DFT results

| Compound | Symmetry | System | Theory | Remark | Result | experiment |
|---|---|---|---|---|---|---|
| V4Fe5Ge | P4/mmm | - | PET-OMat-S (machine-learned potential) | without LO-TO splitting | highest Γ-point phonon frequency 310 1/cm | - |
| GaB5N3Sb3 | Cm, monoclinic | - | TM | - | N(E) within ~0.4 eV of EF 0.158 states/eV per atom | - |
| ordered Sn0.5Si2.5N4 | I-4, tetragonal | - | GFN1-xTB (tight binding) | - | bulk elastic modulus 182 GPa | - |
| MoNi7 | Fm-3m, cubic | biaxially strained by -1.5% in the (001) plane | r²SCAN | - | net magnetic moment μ 0.27 Bohr magnetons per atom | - |
| Tl2RhF6 | Fm-3m, cubic | -1% [110] uniaxial strain | HSE06 | doubtful: the cells may differ in a second way, such as a distortion that only some of them made, so their differences needn't come from the stated change | calculated energy gap 1.43 eV | - |
| BiTe | Fm-3m | - | GGA-PBEsol | - | average band velocity magnitude at EF 11.98 10⁵ m/s; second-order elastic constant C11 113.7 GPa; second-order elastic constant C12 24.33 GPa; second-order elastic constant C44 -1.28 GPa | - |
| LuAu2 | P6/mmm | - | BEEF-vdW | - | N(E) within ~0.4 eV of EF 0.574 states/eV per atom | - |
| MoRu3Ni2 | Amm2, orthorhombic | +2% [100] uniaxial strain | r²SCAN | - | mean atomic volume 13.1 Å³ per atom | - |
| Y3Sc3C2 | C2, monoclinic | - | LDA | doubtful: it includes the strain energy of another functional's geometry | formation energy from the elements -0.20 eV atom⁻¹ | - |
| Ta5Al | C2/m, monoclinic | P = 9 GPa | r2SCAN+SOC | - | mean atomic volume 17.0 Å³ per atom | - |
| GaSbO4 | Pnc2 | - | MS2 | doubtful | harmonic average of the effective mass of holes over crystal directions 1.669 m_e | - |
| Mo2PtCo5 | Amm2 | - | MACE-MPA-0 (machine-learned potential) | - | bulk elastic modulus 248 GPa | - |
| CO2 | Pbcn, orthorhombic | - | r2SCAN+D3(BJ) | doubtful | harmonic average of the effective mass of holes over crystal directions 3.048 m_e | - |
| SbTeCl | - | isolated sheet | LDA | doubtful | VBM depth below vacuum 5.67 eV | - |
| Mn2Pt2Ni7 | C2/m | - | PET-OMat-S (machine-learned potential) | without LO-TO splitting | highest Γ-point phonon frequency 301 1/cm | - |
| Ni5PbAs | P4/mmm, tetragonal | - | PET-OMat-S (machine-learned potential) | - | mean atomic volume 13.6 Å³ per atom | - |
| PbCdSTe | R3m, rhombohedral | biaxially strained by -1.5% in the (0001) plane | optB86b-vdW | - | calculated energy gap 0.00 eV | - |
| C4H3BrN2 | P21/c, monoclinic | P = 1 GPa | r2SCAN+D3(BJ) | - | mean atomic volume 11.3 Å³ per atom | C4H3BrN2 (P21/c) at ambient pressure: volume 12.61 Å³/atom (193 K, diffraction) |
| ZnHfO3 | R-3, rhombohedral | P = 6 GPa | r²SCAN | doubtful | harmonic average of the effective mass of holes over crystal directions 1.590 m_e | - |
| Al2TiO5 | Pnnm, orthorhombic | - | HSE06 | - | longest center-to-vertex distance in the Ti coordination polyhedron 1.814 Å | - |
| LuZrInAl | P4mm, tetragonal | - | MVS | - | N(E) within ~0.2 eV of EF 0.730 states/eV per atom; average band velocity magnitude at EF 3.581 10⁵ m/s | - |
| MgBeMn2Te4 | R3m, rhombohedral | - | GGA-PBEsol | not the ground state | mean atomic volume 28.9 Å³ per atom | - |
| SrLaPt2P2 | P-3m1 | +2% biaxial strain in the (0001) plane | r²SCAN | - | unit-cell parameter a 4.254 Å; c-axis lattice parameter 8.491 Å; ρ 8.468 g cm⁻³; average nearest-neighbor distance 2.718 Å; minimum distance from Sr to its nearest neighbors 3.289 Å; longest center-to-vertex distance in the Sr coordination polyhedron 3.302 Å | - |
| Cu3AsSe4 | Pm | on the lattice of Cu3AsS4 | GGA-PBEsol | - | calculated energy gap 0.00 eV | unstrained Cu3AsSe4 (I-42m): band gap 0.88 eV (298 K) |